Calculations on rhombohedral Ge2LaNbO6 in R3, rhombohedral with r2SCAN+rVV10 (remark: doubtful) yield a harmonic average of the effective mass of holes over crystal directions of 2.066 m_0. Calculations on hexagonal LuAuSi in P6_3/mmc, hexagonal with LDA (remark: doubtful) yield a mean density of states in a window of roughly ±0.2 eV centred on E_F of 0.358 states/eV per atom. With PBEsol, we obtain for rhombohedral CdSiF6 in R-3, rhombohedral (lattice fixed to that of HgSiF6) (remark: without LO-TO splitting) a highest optical phonon frequency at Γ of 688 1/cm. With PBEsol, we obtain for orthorhombic Y2NiP in Amm2, orthorhombic a Poisson's ratio (Voigt–Reuss–Hill average) of 0.256, a longitudinal wave velocity of the polycrystalline aggregate of 5.483 km s⁻¹, an aggregate shear-wave velocity V_S of 3.141 km s⁻¹ and an elastic-constant Debye temperature T_D of 385.3 K. With LDA, we obtain for orthorhombic Fe5Ga in Cmmm, orthorhombic (ε_biax = +0.8% in the (001) plane) a mean density of states in a window of roughly ±0.2 eV centred on E_F of 0.964 states/eV per atom, a spin polarization near the Fermi level of -18.00 % and a largest local spin magnetic moment μ_spin of 2.329 Bohr magnetons. With LDA, we obtain for cubic CdHe2TiF6 in Fm-3m, cubic a V/N of 12.9 Å^3/atom. With r²SCAN, we obtain for NiAs-type BaO in P6_3/mmc, hexagonal a directionally averaged lattice thermal conductivity κ_L at 300 K of 4.719 W m-1 K-1, a phonon thermal conductivity perpendicular to the c-axis at 300 K of 4.443 W m-1 K-1, a lattice thermal conductivity parallel to c (300 K) of 5.271 W m-1 K-1 and an average lattice thermal conductivity of the isotopically pure crystal at 300 K of 4.731 W m-1 K-1. Measurements on BaO (Fm-3m) find a thermal conductivity of 3 W/(m K) (ceramic, 298 K) and a thermal conductivity of 3 W/(m K) (300 K, experimental value quoted from Landolt-Börnstein). With GFN1-xTB (tight binding), we obtain for trigonal GeSi2 in P3m1, trigonal (under uniaxial strain of +2.4% in the [0001] direction, other dimensions fixed) a strain energy E_s of 5.806 meV/atom and a longitudinal stress in uniaxial tension (+) or compression (−) of 3.320 GPa. With r²SCAN, we obtain for monoclinic Sr4AsI5 in C2/m, monoclinic a formation energy of -1.99 eV per atom. With PBEsol, we obtain for rhombohedral Lu2N in R-3m, rhombohedral (remark: without LO-TO splitting) a highest optical phonon frequency at Γ of 421 1/cm. With HSE03+SOC, we obtain for Cs2KRbTe2 in P-4m2 a single-crystal elastic constant C33 of 19.12 GPa, a single-crystal elastic constant C44 of 3.78 GPa, a Poisson's ratio (Voigt–Reuss–Hill average) of 0.326, a longitudinal wave velocity of the polycrystalline aggregate of 2.316 km s⁻¹, an aggregate shear-wave velocity V_S of 1.178 km s⁻¹ and an elastic-constant Debye temperature T_D of 103.3 K. With DD-r2SCANH, we obtain for cubic Ba2AlTaO6 in Fm-3m, cubic a computed E_gap of 6.07 eV. Calculations on monoclinic Hf2ZrC in C2/m, monoclinic with r²SCAN yield an average distance between Hf and its 2 nearest neighbours of 2.256 Å. Calculations on trigonal InAl5N6 in P31m, trigonal with PET-OMAD-S+D3(BJ) (machine-learned potential) yield a directionally averaged lattice thermal conductivity κ_L at 300 K of 77.23 W m-1 K-1, a phonon thermal conductivity perpendicular to the c-axis at 300 K of 74.59 W m-1 K-1, a lattice thermal conductivity parallel to c (300 K) of 82.53 W m-1 K-1 and an average lattice thermal conductivity of the isotopically pure crystal at 300 K of 77.49 W m-1 K-1. With PBEsol, we obtain for tetragonal CsBeAs in P4/nmm, tetragonal (remark: doubtful: two programs disagree under PBEsol) a Poisson's ratio (Voigt–Reuss–Hill average) of 0.105. With optB88-vdW, we obtain for monoclinic TeSe2 in C2/m, monoclinic (under uniaxial strain of +2% in the [001] direction, other dimensions fixed) a lowest optical-branch frequency at the BZ center (negative for an imaginary mode) of -70.88 1/cm.